cubic perovskite barium titanate (+0.5% uniaxial strain along [110]) was studied in GLLB-SC, where its m_e* equals 0.77 m0. Experimentally, unstrained BaTiO3 (phase not stated) has an electron mass of 10 m_e (smallest effective mass, slightly oxygen-deficient).
Within r²SCAN, Au9InSn2 (P2) is found to have an electronic DOS in a window of about ±0.4 eV centered on the Fermi energy of 0.282 states/eV per atom.
Within GGA-PBEsol, AgLiO6Ta2 (R3) is found to have a computed band-gap energy of 2.16 eV.
AlBP2 (P3m1) (-1% biaxial strain in the (0001) plane) was studied in HSE06@PBE, where its computed E_g^dir equals 1.860 eV.
SrCa (Pm-3m) was studied in GGA-PBEsol, where its bulk modulus B_0 equals 14 GPa.
CV2 (P-3m1) (+1.5% biaxial strain in the (0001) plane) was studied in r²SCAN, where its atomic volume equals 11.0 Å^3/atom. When unstrained CV2 (Pbcn) is measured, the volume is 10.99 Å³/atom (diffraction).
zinc sulfide (ZnS) (R3m) (+1.5% shear strain between [11-20] and [0001]) was studied in PET-MAD-S 1.6 (machine-learned potential), where its strain energy equals 0.388 meV/atom and its shear component of the stress tensor equals 0.428 GPa.
Within DFT-LDA, CoCuPSb (P3m1) is found to have a computed band-gap energy of 0.00 eV.
Fe2Ni (Fd-3m) was studied in WC, where its heat of formation equals 0.20 eV/atom.
GeSiVZr (Pmm2) (on the lattice of ZrTiSiGe) was studied in GGA-PBEsol, where its average nearest-neighbour interatomic distance equals 2.626 angstrom and its avg. NN distance at the V site (10 neighbors) equals 2.764 angstrom.
sodium bismuth sulfide (NaBiS2) (R-3m) was studied in GGA-PBE (remark: without LO-TO splitting), where its highest optical phonon frequency at Γ equals 247 1/cm.
Within HSE06@PBE, InGaP2 (P3m1) (+1% uniaxial strain along [11-20]) is found to have a computed E_g^dir of 1.369 eV. As measured, unstrained Ga0.5In0.5P (alloy, F-43m) has a band gap of 1.9 eV (298 K, direct, random alloy (disordered Ga/In)).
Within MACE-MPA-0+D3(BJ) (machine-learned potential), ordered In0.5Ga0.5S0.5Se0.5 (P-6m2) (at 4 GPa) is found to have an atomic volume of 23.3 Å^3/atom.
Ni3Sb (P63/mmc) (+1.5% biaxial strain in the (0001) plane) was studied in DFT-LDA (remark: without LO-TO splitting), where its highest optical phonon frequency at Γ equals 281 1/cm.
germanium disulfide (GeS2) (Ibam) (on the lattice of SiS2) was studied in PBEsol0, where its computed E_g^dir equals 3.705 eV.
CrN2W (P-6m2) was studied in GGA-PBE (remark: doubtful: it includes the strain energy of another functional's geometry), where its relative energy vs. P-62m ordering equals 67.99 meV/atom.